Formula  Symmetry  System  Method  Remark  Result  measured
LaAgCdSb2  P3m1  -  DFT-PBEsol  -  lowest q = 0 optical phonon frequency ν_opt (minus sign if imaginary) 41.85 cm-1  -
Co4Ir2Ni3  C2/m, #12  -  PBEsol+SOC  -  total magnetic moment per atom 0.93 μB per atom  -
Ba2GaSi3  Pmm2  -  PET-OMAD-S (machine-learned potential)  without LO-TO splitting  maximum zone-center phonon frequency (no LO-TO splitting) 406 cm-1  -
Cd2SeS  P-4m2  2 + 2 superlattice  PET-OMat-S (machine-learned potential)  -  volume 28.0 Å³ per atom  -
KNa2Au3P2  R-3m  -  PET-MAD-S 1.6 (machine-learned potential)  without LO-TO splitting  maximum zone-center phonon frequency (no LO-TO splitting) 342 cm-1  -
Ta3W2Ru  P4/mmm, #123  -  DFT-HSE06  -  compression modulus 271 GPa  -
MoPtNi2  Pmm2, #25  -  DFT-r2SCAN  doubtful  bulk resistivity at room temperature 33.4 uOhm cm  -
Bi4SOSe2Cl4  Cm, #8  +3% [001] uniaxial strain  rVV10  -  strain energy 0.716 meV atom⁻¹; uniaxial stress (tension positive) 0.340 GPa  -
wolframite-type MgMoO4  -  at a pressure of 6 GPa  r2SCAN+D3(BJ)  -  volume 10.4 Å³ per atom  MgMoO4 (C2/m) at ambient pressure: volume = 13.23 Å³/atom (293 K, diffraction)
ScGaAl2N4  P-42m, #111  -3% [001] uniaxial strain  WC  -  volume 11.7 Å³ per atom  -
Pt2Mo-type VNi2  Immm  +1% uniaxial strain along [001]  DFT-HSE06  -  lowest q = 0 optical phonon frequency ν_opt (minus sign if imaginary) 185.9 cm-1  -
ScRhZnAu  Pmmm, #47  -  DFT-r2SCAN  -  density of states N(E) averaged over approximately EF ± 0.2 eV 0.467 states/eV per atom; average electron speed at the Fermi level 5.073 10⁵ m/s; intraband plasma frequency ωp (isotropic average) 5.082 eV; bulk resistivity × MFP, directional mean 12.25 10⁻¹⁶ Ω m²  -
WPd4  I4/m, #87  -  r2SCAN+rVV10  -  volume 14.6 Å³ per atom  -
V3In  Cmmm, #65  -  HSE12s  doubtful: the cell is unstable against strain in DFT  G_Hill 49.97 GPa; Hill Young's modulus EH 135.4 GPa; Poisson's ratio from the Hill-averaged bulk and shear moduli 0.355; isotropic aggregate VP 5.503 km s⁻¹; polycrystalline transverse sound velocity 2.611 km s⁻¹; Debye characteristic temperature from elastic data 353.4 K  -
Ni2GaSb  P-6m2, #187  keeping the Ni2SnSb lattice  BLYP  -  density of states N(E) averaged over approximately EF ± 0.2 eV 0.714 states/eV per atom; average electron speed at the Fermi level 5.082 10⁵ m/s  -
AgBiOTe  P4/nmm, #129  -  DFT-PBEsol  -  E_f -0.60 eV per atom  -